Computed values

Al$_{2}$Ga$_{2}$P$_{3}$As (Cm); DFT (PBE); cell length a: 13.04 Å; unit cell dimension b: 3.934 Å; lattice parameter c: 6.814 Å; calculated density: 3.484 g/cm³; avg. NN distance r$_{NN}$: 2.395 Å; ∠(a, c) of the conventional cell: 100.0 °
Al, (111) film, about 12 Å thick, with Ti for the outermost Al; DFT (PBE); avg. NN distance r$_{NN}$: 2.790 Å; vertical distance between the top and bottom atoms: 9.063 Å; nearest-neighbour distance from a substitution site to the rest of the slab: 2.781 Å
CuP2 (P21/c), (001) surface, 10.5 Å film; DFT (PBE); surface energy σ: 1.13 J m⁻²
ordered In$_{0.25}$Ga$_{0.75}$N (P3m1), Mn replacing Ga (Mn$_{\mathrm{Ga}}$) (site 2 of 3), 8.33% Mn; DFT (PBEsol); total spin moment m$_{s}$ of the cell: 4 μB; largest single-site spin moment (m$_{max}$): 3.465 μB
MoSi2-type ZnTi$_{2}$, (001) slab, 5.4 Å film; DFT (PBE); workfunction: 4.04 eV
VO$_{2}$, (100) thin film, about 11 Å thick; r2SCAN meta-GGA; electronic DOS in a window of about ±0.2 eV centered on the Fermi energy: 0.618 states/eV per atom
In$_{2}$BiSbTe$_{6}$ (Cm), 2D slab, 1 layer; r2SCAN+rVV10 (remark: doubtful); VBM depth below vacuum: 5.34 eV
ZrTe$_{5}$ (Cmcm), 2D slab, 1 layer; DFT-LDA (remark: doubtful); workfunction: 4.69 eV
Cd3F2Cl4 (I4/mmm); DFT (PBE); formation energy: -1.39 eV per atom
ordered Ga$_{0.75}$Al$_{0.25}$N (Cm), Fe replacing Ga (Fe$_{\mathrm{Ga}}$) (site 1 of 3), 1 in 12; DFT (PBEsol); calculated maximum gap around the Fermi energy: 0.609 eV; calculated E$_{LUMO}$ − E$_{HOMO}$: 0.609 eV; vs measured: Ga0.75Al0.25N (alloy, P63mc): band gap 3.95 eV (film, 106 nm, 300 K, spectroscopic ellipsometry)
Sn$_{4}$As$_{3}$ (R$\bar{3}$m), Cd replacing Sn (Cd$_{\mathrm{Sn}}$) (3-fold site), 1 in 16; PW91 (remark: doubtful: the average over energy may be far from the value at the Fermi level itself, and can even change the other way); electronic DOS in a window of about ±0.4 eV centered on the Fermi energy: 0.367 states/eV per atom
NaKH$_{2}$S$_{2}$ (Pm), neutral K self-interstitial (K$_{\mathrm{i}}$), 36-atom cell, from the pure elements; DFT-LDA (remark: doubtful: it includes the strain energy of another functional's geometry); E$_{f}$: -0.24 eV
rhombohedral PbSiS3 (R3c), bismuth atom occupying a silicon lattice site, 12.5% Bi doping; DFT (PBE); calculated maximum gap around the Fermi energy: 1.674 eV; calculated E$_{LUMO}$ − E$_{HOMO}$: 0.000 eV
CoNi2Si6 (P-3m1), (10-10) surface, 9.9 Å film; DFT (PBE); surface energy σ: 1.51 J m⁻²
periclase (MgO), (001) slab, 17.0 Å film; PET-OMAD-S (machine-learned potential); surface energy σ: 0.96 J m⁻²; vs measured: surface energy 1.2 J/m² (rock-salt, (001) face)
GaIn$_{2}$As$_{3}$ (I$\bar{4}$m2), neutral As-on-Ga antisite (As$_{\mathrm{Ga}}$), 30-atom cell, from the pure elements; DFT (PBEsol); E$_{f}$: 1.72 eV
Pd$_{2}$NiCoSi$_{8}$ (Pmmm); SevenNet-0 (machine-learned potential); formation energy: -0.35 eV per atom
SnGeSi$_{4}$O$_{12}$ (C222); DFT (PBE) (remark: doubtful); harmonic average of the effective mass of holes over crystal directions: 3.129 m_0
Bi$_{2}$GaScO$_{6}$ (R3); r2SCANh; calculated VBM–CBM gap: 4.15 eV
PtSn$_{2}$SSe$_{5}$ (Cm), 2D slab, 2 layers; DFT (PBE) (remark: doubtful); VBM depth below vacuum: 5.95 eV
Janus SnSSe (P3m1), sheet, 5 layers; PBE+D3(BJ); calculated direct band gap: 0.639 eV
Li$_{2}$SeO$_{4}$ (P2$_{1}$/c); r2SCAN meta-GGA; volume per atom: 12.8 Å³ per atom; vs measured: Li2SeO4 (R-3): volume 12.41 Å³/atom (diffraction)
Al$_{2}$Li$_{3}$ (R$\bar{3}$m), (10$\bar{1}$1) slab, 11.1 Å film; r2SCAN+D3(BJ); electronic DOS in a window of about ±0.2 eV centered on the Fermi energy: 0.280 states/eV per atom
CdPb$_{3}$Te$_{4}$ (C2/m), (100) slab, 7.3 Å film; HSE06@PBE; calculated VBM–CBM gap: 0.77 eV
hexagonal GaP, (10$\bar{1}$0) slab, 6.6 Å film; DFT (PBE); VBM depth below vacuum: 5.31 eV; vs measured: GaP (F-43m): ionisation energy 5.86 eV
Li$_{3}$PSe$_{4}$ (I$\bar{4}$2m), Zn replacing Li (Zn$_{\mathrm{Li}}$) (site 2 of 2), 1 in 12; PBE+D3(BJ); substitution energy E$_{sub}$: 1.97 eV
W$_{2}$VSi$_{6}$ (Immm), (001) slab, 14.3 Å film; r2SCAN meta-GGA; workfunction: 4.91 eV
Ir$_{3}$Te$_{2}$Se$_{4}$ (Cm); LDA (VWN); electronic DOS in a window of about ±0.4 eV centered on the Fermi energy: 0.251 states/eV per atom
Pb$_{3}$C$_{2}$Sn (C222$_{1}$); DFT (PBE); electronic DOS in a window of about ±0.4 eV centered on the Fermi energy: 0.294 states/eV per atom
ZrTa$_{2}$HfSi$_{4}$ (Pmm2), neutral Hf-site vacancy (V$_{\mathrm{Hf}}$), 32-atom cell; r2SCAN meta-GGA; electronic DOS in a window of about ±0.4 eV centered on the Fermi energy: 0.494 states/eV per atom
ordered Ga$_{0.5}$Al$_{0.5}$N (Cm); r2SCANh; calculated maximum gap around the Fermi energy: 4.151 eV; calculated E$_{LUMO}$ − E$_{HOMO}$: 4.151 eV
GaIn$_{2}$AlN$_{4}$ (Pm); r2SCAN meta-GGA (remark: doubtful: it includes the strain energy of another functional's geometry); ΔE$_{mix}$ vs. Pm In$_{3}$GaN$_{4}$ and Pm Al$_{3}$GaN$_{4}$: 78.62 meV per atom